| crystal | symmetry | case | theory | remark | magnetization M [μB/atom] | experiment |
|---|---|---|---|---|---|---|
| Fe3Pt | P4/mmm | - | PBEsol+SOC | - | 2.15 | Fe0.75Pt0.25 (Pm-3m): saturation moment per atom 2.15 μB |
| monoclinic MnAu$_{6}$Ag$_{2}$ | C2/m, no. 12 | +2.4% biaxial strain in the (100) plane | HSE06 | - | 0.52 | - |
| orthorhombic Mn$_{3}$Co$_{3}$Al$_{5}$Ge | Cmm2, no. 35 | - | PBEsol | - | 0.53 | - |
| monoclinic MgMnMo$_{2}$O$_{8}$ | P2, no. 3 | - | mBJ | - | 0.42 | - |
| tetragonal MnRh$_{2}$In | P4/mmm, no. 123 | -1% biaxial strain in the (001) plane | WC | - | 1.09 | - |
| monoclinic FeAlO$_{4}$ | P2$_{1}$/c, no. 14 | on the lattice of RuAlO4 | HSE06 | - | 0.51 | - |
| tetragonal Mo$_{2}$CrRhN | P4/mmm, no. 123 | - | LDA | - | 0.10 | - |
| tetragonal MnOF | P4$_{1}$2$_{1}$2, no. 92 | - | HSEsol | not the ground state | 1.33 | - |
| tetragonal Ag$_{2}$FeCuP$_{2}$O$_{8}$ | P$\bar{4}$, no. 81 | +3% uniaxial strain along [001], other dimensions held | r2SCAN+rVV10 | - | 0.36 | - |
| Ba3CaRh2O8 | P-3m1 | - | r2SCAN | - | 0.14 | - |
| trigonal VZrPtSe$_{6}$ | P3m1, no. 156 | - | rev-vdW-DF2 | - | 0.13 | - |
| orthorhombic CoNiCu$_{3}$ | Imm2, no. 44 | +5.4% shear strain between [001] and [010] | r2SCAN | - | 0.43 | - |
| tetragonal Ba$_{3}$EuTi$_{4}$O$_{10}$ | I4/mmm, no. 139 | - | HSE06 | - | 0.41 | - |
| trigonal Ti$_{2}$VSSe$_{5}$ | P3m1, no. 156 | +3% shear strain between [11-20] and [1-100] | rev-vdW-DF2 | - | 0.11 | - |
| tetragonal CrCo$_{7}$ | P4/mmm, no. 123 | -3% biaxial strain in the (001) plane | r2SCAN | - | 1.84 | - |
| B2 CoFe | - | -0.8% uniaxial strain along [001] | WC | - | 2.22 | unstrained CoFe (CuZn type, Pm-3m): saturation moment per atom 2.35 μB (0 K, ordered state) |
| rhombohedral KRuF$_{6}$ | R$\bar{3}$, no. 148 | - | r2SCAN+SOC | - | 0.37 | - |
| orthorhombic FeCo$_{3}$Ni$_{4}$ | Immm, no. 71 | on the lattice of FePt3Ni4 | MS-B86bl | - | 1.40 | - |
| orthorhombic IrCo$_{6}$Ni$_{5}$ | Cmmm, no. 65 | - | r2SCAN+rVV10 | - | 1.31 | - |
| tetragonal NpFe$_{2}$Si$_{2}$ | I4/mmm, no. 139 | +3% biaxial strain in the (001) plane | PBEsol | - | 0.55 | - |
| Mg2Fe3Ga | R-3m | - | LDA | - | 0.83 | - |
| monoclinic CrPt$_{3}$Te$_{8}$ | C2/m, no. 12 | - | r2SCAN+rVV10 | - | 0.24 | - |
| monoclinic SnReS$_{4}$ | C2/m, no. 12 | at 6 GPa | rVV10 | - | 0.00 | - |
| orthorhombic Cu$_{2}$MnTiS$_{4}$ | Fmm2, no. 42 | - | r2SCAN | - | 0.00 | - |